First-principles data

Calculations on tetragonal PTO (PbTiO3) (I4/mcm) with RPBE yield an atomic volume of 12.8 Å³ per atom. In experiments on PbTiO3 (P4mm), the volume is 12.68 Å³/atom (298 K, diffraction). Calculations on Mn3Sn (P63/mmc) with optB86b-vdW (remark: doubtful: it includes the strain energy of another functional's geometry) yield an enthalpy of formation of 0.11 eV per atom. Calculations on a two-dimensional (2D) nanosheet of hexagonal LiC12 (P6/mmm) (2L) with r2SCAN yield a density of states at the Fermi level of 0.127 states/eV per atom. Calculations on the (10-10) surface of CsInI2 (P-3m1) (4.5 Å film) with r2SCAN (remark: doubtful: it includes the strain energy of another functional's geometry) yield a surface energy per unit area of 0.12 J/m2. Calculations on a P atom occupying a S lattice site (site 1 of 5) in trigonal Zn6S5Se (P3m1) (with 20% phosphorus) with WC (remark: doubtful) yield a theoretical max. energy gap near E_F of 0.754 eV. With PBEsol, we obtain for orthorhombic TiGeO4(010) (Cmmm) (6.4 Å thick) a theoretical VBM–CBM gap of 1.78 eV. With PBE, we obtain for ScAu3 (P63/mmc) a theoretical VBM–CBM gap of 0.00 eV. With PBEsol, we obtain for monoclinic Al6P4SbAs(010) (Cm) (6.0 Å thick) a surface energy per unit area of 1.00 J/m2. Calculations on a neutral In-site vacancy in trigonal AlInScN3 (P3m1) (supercell of 24 atoms) with PBE yield a net spin magnetisation per cell of 1.098 μB and a largest local magnetic moment (spin contribution) of 0.099 μB. Calculations on trigonal Ta2ZrC3(10-10) (P-3m1) (5.5 Å thick) with SCAN yield a DOS within ~0.2 eV of E_F of 0.466 states/eV per atom. With vdW-DF-cx, we obtain for a Pb atom occupying an Al lattice site (site 2 of 4) in rhombohedral Al4GaPSb4 (R3m) (substituted fraction x = 1/16) (remark: doubtful: the moment doesn't fit the electron count, so bands are partly filled on this k-mesh) a theoretical energy gap between occupied and unoccupied states of 0.000 eV. Calculations on the (001) surface of TiAl2 (Cmcm) (7.5 Å film) with r2SCAN (remark: doubtful: it includes the strain energy of another functional's geometry) yield a surface energy per unit area of 1.83 J/m2. With r2SCAN, we obtain for WRu (Amm2) a D_calc of 15.91 g/cc, a mean nearest-neighbor separation of 2.668 Å, a lattice parameter a of 3.860 Å, a unit-cell edge length b of 3.862 Å, a cell length c of 11.97 Å and an average distance from Ru to its 8 nearest neighbors of 2.698 Å. With HSE06+D3(BJ), we obtain for the (010) surface of In3Al2As4Sb (Cm) (4.3 Å film) a conduction band minimum below the vacuum level of 3.38 eV. Calculations on an In atom occupying an Au lattice site in cubic AgAu4Y (F-43m) (substituted fraction x = 1/16) with PBEsol yield a DOS within ~0.4 eV of E_F of 0.451 states/eV per atom. Calculations on a Bi atom occupying a Mo lattice site (site 1 of 2) in hexagonal molybdenum mononitride (MoN) (P63/mmc) (substituted fraction x = 1/16) with PET-OMAD-S (machine-learned potential) yield a ΔE_sub of 5.95 eV. With HSE06@PBE, we obtain for a sheet of 2H-WSSe (P63mc) (2 layers) (remark: doubtful) an ionization potential (IP) of 4.50 eV. Calculations on a two-dimensional (2D) nanosheet of monoclinic SnPbS2 (P21/m) (2L) with HSE06 yield an ionization potential (IP) of 4.15 eV. With PBEsol, we obtain for marcasite-type copper diselenide an atomic volume of 18.9 Å³ per atom. In the lab, CuSe2 (Pnnm) shows a volume of 20.40 Å³/atom (diffraction). With PBEsol, we obtain for the (10-10) surface of wurtzite CdTe (P63mc) (4.0 Å film) a theoretical smallest valence-to-conduction band gap at the same k-point of 1.778 eV. Measurements on CdTe (P63mc) find a band gap of 1.47 eV (film, UV-Vis absorption). Calculations on the (110) surface of γ-TiAl (P4/mmm) (6.0 Å film) with PBE yield a DOS within ~0.2 eV of E_F of 1.259 states/eV per atom. With PET-OMAD-S (machine-learned potential), we obtain for triclinic Ga4Te5S (P1) a VRH shear modulus G of 19.31 GPa, a VRH Young's modulus of 46.64 GPa, a highest Gamma-point phonon wavenumber of the calculated cell of 286.9 1/cm, an energy of mixing ΔE_mix (reference states: Ga2S3 and Ga2Te3, both in space group Cc) of 21.95 meV atom⁻¹, a VRH Poisson's ratio of 0.207 and a longitudinal wave velocity of the polycrystalline aggregate of 3.114 km/s. Calculations on a neutral Hf-site vacancy (site 1 of 2) in rhombohedral Ti2Hf3N5 (R-3m) (supercell of 40 atoms) with PBE yield a DOS within ~0.4 eV of E_F of 0.346 states/eV per atom. Calculations on the (11-20) surface of SrPbCl4 (R-3m) (7.5 Å film) with PBE0@PBE yield an ionization potential (IP) of 7.65 eV.